Formula; Space group; Case; Theory; Calculated band gap [eV]; experimental value
LaRhO3; Pnma; on the r2SCAN structure; TASK; 0.79; band gap 1.35 eV
gillespite (BaFeSi4O10); -; -; revPBE; 1.26; -
TiCl4; P21/c; -; HSE06+D3; 4.72; -
orthorhombic Ag2CrO4; -; using the r²SCAN-relaxed structure; G0W0 from r2SCAN; 2.30; band gap 1.8 eV (295 K, optical absorption edge)
Bi3(TeO6)(BO3); P63; on the r2SCAN structure; QSGW with the vertex; 5.12; -
orthorhombic CsGeB3O7; Pna2_1; using the r²SCAN-relaxed structure; evGW0; 8.72; band gap 5.76 eV
cubic TiBr4; -; -; rev-vdW-DF2; 2.60; -
defect chalcopyrite CdGa2S4; -; using the r²SCAN-relaxed structure; G0W0 from r2SCAN, plus r2SCAN's shift by spin-orbit coupling; 3.69; band gap 3.44 eV (defect chalcopyrite, 298 K)